DFT results

Compound & Space group & Case & Theory & Remark & Result & experiment \\
\hline
TaW₂VP₄ & No. 187 & - & mBEEF & - & ΔHf -0.58 eV per atom & - \\
Ga₄NAs₂Sb & No. 121 & P = 1 GPa & WC & - & calculated Eg (direct) 0.272 eV & - \\
AuNa₂Ag & No. 119 & - & DFT-r2SCAN & - & cell volume per atom 20.1 Å3/atom & - \\
Ti₂CuAl₃ & No. 6 & - & r²SCAN+D3(BJ)-ATM & - & calculated band gap 0.00 eV & - \\
KGaTe₂ & No. 140 & - & BEEF-vdW & - & lowest q = 0 optical phonon frequency ν_opt (minus sign if imaginary) 50.05 cm-1 & - \\
Nb₃Si₅As & No. 5 & - & MS1 & - & ΔHf -0.41 eV per atom & - \\
OsCuAl & No. 129 & - & DFT-PBEsol & without LO-TO splitting & highest phonon wavenumber at q = 0 (without LO–TO splitting) 325 cm-1 & - \\
Ba₂SrAg & No. 123 & - & DFT-PBEsol & - & bulk modulus K 16 GPa & - \\
TaNb₃AsBi₃ & No. 25 & - & OFR2 & - & calculated band gap 0.00 eV & - \\
Ca4Pd & Pm-3m & - & DFT-HSE06 & without LO-TO splitting & highest phonon wavenumber at q = 0 (without LO–TO splitting) 197 cm-1 & - \\
LaWO₄ & No. 65 & - & DFT-r2SCAN & - & ΔHf -2.68 eV per atom & - \\
HfZrLi₂ & No. 99 & - & DFT-PBEsol & - & lowest q = 0 optical phonon frequency ν_opt (minus sign if imaginary) 126.9 cm-1 & - \\
Hf₄ZnP & No. 97 & - & DFT-PBEsol & - & lowest q = 0 optical phonon frequency ν_opt (minus sign if imaginary) 63.56 cm-1; phonon resistivity ρph perpendicular to c at T = 300 K 66.78 μΩ-cm; phonon-limited resistivity along the c axis at 300 K 38.47 μΩ-cm; λe-ph 0.546; electron MFP at 300 K 2.892 nm & - \\
BeO & P42/mnm & +1% uniaxial strain along [001] & DFT-HSE06 & - & calculated Eg (direct) 9.084 eV & unstrained BeO (wurtzite, P63mc): band gap 10.6 eV \\
fluorite-type cobalt disilicide & - & - & DFT-r2SCAN & - & cell parameter a 5.312 angstrom; ρ_calc 5.100 g/cm3; mean NN distance 2.300 angstrom; avg. distance from Co to its 8 NNs 2.300 angstrom & a = 5.36 Å (fluorite, 298 K), density 4.9 g/cm³ (cubic, 298 K) \\
ZrGe2O6 & P-31m & - & DFT (LDA) & doubtful: it includes the strain energy of another functional's geometry & ΔHf -2.63 eV per atom & - \\